First-principles data

[r²SCAN] ordered Sr0.5Ca0.5ZnSi in P-3m1, neutral antisite Ca on the Zn sublattice (Ca_Zn), 24 atoms per supercell, pure elements as reference: defect formation enthalpy ΔHf = 1.88 eV
[optPBE-vdW] Co3Ni in P-6m2: magnetic moment per atom = 1.31 μ_B/atom
[AM05] Mo3Ir in Pm-3n, Hf substituting for Mo, 16.7% Hf: N(E) within ~0.4 eV of EF = 0.988 states/eV per atom
[HSE06] Ba2Au in I4/mcm, neutral Ba vacancy (V_Ba), simulation box of 24 atoms: N(E) within ~0.4 eV of EF = 0.773 states/eV per atom
[PBEsol+D3] In3P2As in C2, (100) slab, 12.6-Å-thick slab (remark: doubtful: it includes the strain energy of another functional's geometry): surface energy per unit area = 0.83 J/m2
[LDA] Mg2ScSn3 in Cmmm, (100) slab, 4.5-Å-thick slab (remark: doubtful): N(E) within ~0.2 eV of EF = 0.789 states/eV per atom
[PBEsol] CsKAgSb in Ama2, neutral Ag-on-K antisite, 32-atom cell, from the pure elements: defect formation enthalpy ΔHf = 1.60 eV
[HSE06] Cd2Hg2Zn3Te7 in Cm, Bi substituting for Te (Bi_Te) (site 2 of 7), sublattice concentration 1/21 (remark: doubtful: it includes the strain energy of another functional's geometry): substitution energy = 2.06 eV
[r2SCAN+SOC] YCu4Al2 in I4/mmm, (101) slab, 4.0-Å-thick slab: work function = 4.67 eV
[AM05] K2TeBr4 in I4/mmm: average electron effective mass = 0.63 m_e
[HSE06] PtPd2Cu in Cmcm, (110) slab, 10.8-Å-thick slab: calculated band gap Eg = 0.00 eV
[r2SCAN+rVV10] Hf2Ni2AlSb in I-42d (remark: doubtful): hole conductivity effective mass (directional harmonic mean) = 0.895 m_e
[GW (G₀W₀@r2SCAN)] Al2MoO6 in P42/mnm: calculated direct band gap = 2.396 eV
[HISS] Na3Sr2CaSb2Bi in Amm2, (010) slab, 20.9-Å-thick slab (remark: doubtful: it includes the strain energy of another functional's geometry): surface energy per unit area = 0.65 J/m2
[HSE06] SrPt2GaGe in P4/nmm, neutral Ga interstitial, 30-atom cell: N(E) within ~0.4 eV of EF = 0.371 states/eV per atom
[LDA] ScGa in Cmcm, (100) slab, 15.8-Å-thick slab (remark: doubtful: it includes the strain energy of another functional's geometry): surface energy per unit area = 1.68 J/m2
[PBEsol] Cu3AsS4 in Pmn21, Co substituting for As, 1 in 4: substitution energy = -0.33 eV
[r2SCAN-L] Yb9Si13Ge2 in P1, two dopants in close proximity (remark: doubtful: it includes the strain energy of another functional's geometry): defect–defect interaction energy (negative if attractive) = -0.460 eV
[rev-vdW-DF2+SOC] La2TeH4 in R-3m, P substituting for Te (P_Te), dopant: P, 14.3%: total spin moment per cell = 0.916 μ_B, max. atomic spin moment ms = 0.191 μ_B, maximum absolute m_orb over all atomic sites = 0.060 μ_B
[PBE0@PBE] SbInSeTe2 in R3m, sheet, 2 layers (remark: doubtful): EA = 3.83 eV
[r2SCAN+SOC] YZrSe3 in P21/m, (010) slab, 5.7-Å-thick slab: N(E) within ~0.2 eV of EF = 0.443 states/eV per atom
[rev-vdW-DF2] GeSbSe in C2/m, freestanding sheet, 1L nanosheet: VBM depth below vacuum = 4.74 eV
[PBEsol] Zr2WMoC4 in P2/m: N(E) within ~0.4 eV of EF = 0.310 states/eV per atom
[MS1] K2NaInAs2 in C2/c, neutral antisite K on the In sublattice (K_In), 24 atoms per supercell, pure elements as reference (remark: doubtful: it includes the strain energy of another functional's geometry): defect formation enthalpy ΔHf = 2.36 eV
[r²SCAN] BaAg3In4 in P4/mmm, Al substituting for In, 25% Al: N(E) within ~0.4 eV of EF = 0.420 states/eV per atom
[LDA] AlGa2PAs2 in C2/m: cell volume per atom = 17.5 Å³/atom
[r²SCAN] Ti3VWC5 in R3m, P substituting for C (P_C) (site 4 of 5), sublattice concentration 1/20: cell parameter a = 3.059 Å, lattice parameter c = 37.71 Å, average nearest-neighbor distance at the 6-coordinate dopant site = 2.371 Å, relative change in volume per atom = 2.680 %
[rev-vdW-DF2] ordered Cd0.875Zn0.125S0.75Se0.25 in P3m1, neutral Se vacancy (V_Se) (next to 4 Cd), 48 atoms per supercell, pure elements as reference (remark: doubtful: it includes the strain energy of another functional's geometry): defect formation enthalpy ΔHf = 1.91 eV
[r2SCAN+D3(BJ)-ATM] W2ReS3Se3 in Cm, freestanding sheet, 1L nanosheet: N(E) within ~0.2 eV of EF = 0.456 states/eV per atom
[HSE12] CsYbI3 in Pnma, (001) slab, 8.3-Å-thick slab (remark: doubtful: it includes the strain energy of another functional's geometry): surface energy per unit area = 0.15 J/m2
[HSE06] Ca2PtAu in P21/m, (010) slab, 8.8-Å-thick slab: work function = 2.97 eV
[HSE06] Cs2HgF4 in I4/mmm: cell parameter a = 4.689 Å, lattice parameter c = 14.57 Å, crystal density = 5.623 g/cm^3, mean nearest-neighbour (NN) spacing = 2.474 Å, shortest nearest-neighbor distance = 2.245 Å; vs observed: a = 4.625 Å (single crystal, single-crystal diffraction)